| Compound | Symmetry | System | lab value | Method | Remark | Result |
|---|---|---|---|---|---|---|
| LaBi2O4Cl | P4/mmm | - | LaBi2O4Cl (P21/c): band gap = 2.79 eV (powder, optical absorption edge) | HSE | - | computed band gap 2.17 eV |
| SnGe2SiO8 | Pmmm, No. 47 | uniaxial strain ∥ [010]: -2% | - | MACE-MPA-0+D3(BJ) (machine-learned potential) | - | strain energy per atom 5.138 meV/atom; uniaxial stress (tension positive) -8.498 GPa |
| CSi3 | P3m1, No. 156 | - | - | DFT-LDA | - | density ρ 2.799 g/cc; mean nearest-neighbor separation 2.010 angstrom; a-axis lattice constant 3.353 angstrom; cell parameter along the c axis 5.866 angstrom; mean distance between the carbon site and the 4 closest atoms 1.982 angstrom |
| AlInMn4C2 | P-6m2, No. 187 | in the unit cell of Ti4InAlC2 | - | GGA-PBE | - | N(E) within ~0.2 eV of E_F 0.477 states/eV per atom; spin polarization P close to the Fermi level -30.33 %; largest atomic spin magnetic moment 2.594 μB |
| Zn2MgS3 | Cm, No. 8 | ordered Imm2 structure | - | MACE-MPA-0 (machine-learned potential) | - | volume per atom 21.2 Å³/atom |
| hcp chromium | - | - | - | GGA-PBE | - | N(E) within ~0.2 eV of E_F 1.594 states/eV per atom; mean magnitude of the group velocity on the Fermi surface 3.106 10⁵ m/s; total energy with respect to the body-centered cubic phase 410.4 meV/atom |
| CdNa2Ge | F-43m, No. 216 | - | - | r2SCAN+SOC | without LO-TO splitting | highest-frequency Γ mode without LO–TO splitting 198 cm-1 |
| AlCu3 | P4/mmm, No. 123 | uniaxial strain ∥ [001]: -1.5% | - | PET-OMat-S (machine-learned potential) | - | volume per atom 12.4 Å³/atom |